Computed values

Compound	Symmetry	Case	experimental value	Theory	Remark	Result
geikielite (magnesium titanate)	#148	-	band gap 3.7 eV (298 K)	BEEF-vdW	-	calculated bandgap 3.52 eV
Mo2RuNi	#139	-	-	PBEsol	-	K0 286 GPa
stannite Cu2ZnSiTe4	I-42m	-	band gap 1.47 eV (stannite, 300 K, direct)	HSE06	-	calculated bandgap 1.11 eV
AgAlO2	Pna21	-	band gap 2.95 eV (orthorhombic β)	HSE06	-	calculated bandgap 2.39 eV
Cu2ZnPbS2Se2	#42	in the Cu2ZnGeS2Se2 lattice	-	r2SCAN	without LO-TO splitting	highest-frequency Γ mode without LO–TO splitting 347 cm⁻¹
TiAu4Al	#65	-	-	optB86b-vdW	doubtful: it includes the strain energy of another functional's geometry	formation energy per atom -0.43 eV per atom
Cu2ZnI3Cl	#8	-	-	LDA	-	CBM effective mass 0.24 m_0
γ-magnesium orthosilicate	-	(110)-plane biaxial strain: +2%	unstrained Mg2SiO4 (forsterite, Pnma): band gap 8.8 eV (298 K, approximate value)	HSE06	-	calculated bandgap 6.51 eV
Hf2MoSiC4	#156	+2.25% [1-100] uniaxial strain	-	PBEsol	doubtful: the cells may differ in a second way, such as a distortion that only some of them made, so their differences needn't come from the stated change	energy relative to the unstrained structure 3.649 meV per atom
W2IrRh5	#38	-	-	optB88-vdW	doubtful: it includes the strain energy of another functional's geometry	enthalpy of mixing ΔH_mix from the P63/mmc end members WIr3 and WRh3 -3.688 meV per atom
TaPt2Ni	#119	-	-	PET-OMat-S (machine-learned potential)	without LO-TO splitting	highest-frequency Γ mode without LO–TO splitting 187 cm⁻¹
SrRu2GeAs	#107	-	-	HSE06	-	K0 88 GPa
Ge3Se4O2	#1	-	-	SevenNet-0 (machine-learned potential)	-	K0 24 GPa
Mo3TiV2C6	#156	-	-	PBEsol	-	formation energy per atom -0.31 eV per atom
KBa2SbO	P4/mmm	-	-	BLYP+D3	-	harmonic average of the effective mass of holes over crystal directions 0.191 m_0
K2Li2ZrSe4	#12	-	-	HSE06	-	mean Zr-site bond distance (CN = 6) 2.732 Å
TiV3C2P2	#156	-	-	vdW-DF-cx	-	formation energy per atom -0.91 eV per atom
Zr2InN	#166	-	-	HSE06	-	formation energy per atom -1.16 eV per atom
CaHOF	#160	(0001)-plane biaxial strain: +0.8%	-	optB88-vdW	-	energy relative to the unstrained structure 0.597 meV per atom; average in-plane normal stress (+ tensile, − compressive) 0.984 GPa
chalcopyrite copper aluminum disulfide	-	-	band gap 3.5 eV (optical absorption and thermoreflectance)	DSH	-	calculated minimum direct energy gap 3.899 eV
AlAsO4	P3121	-	-	r2SCAN	-	lowest zone-center optical phonon frequency (negative if imaginary) 49.00 cm⁻¹
RbAg3Te2	P-3m1	-	RbAg3Te2 (C2/m): volume 28.47 Å³/atom (diffraction)	PBEsol	-	cell volume per atom 34.3 Å³ per atom
NiFe5	#10	-	-	LDA	-	net spin moment 2.30 μB per atom
CaIn3	#221	-	-	LDA	-	average DOS within approximately ±0.2 eV of the Fermi level 0.468 states/eV per atom; G_VRH 26.71 GPa; Young's modulus (Voigt–Reuss–Hill average) 67.02 GPa; single-crystal elastic constant C11 74.89 GPa; single-crystal elastic constant C12 30.80 GPa; single-crystal elastic constant C44 30.36 GPa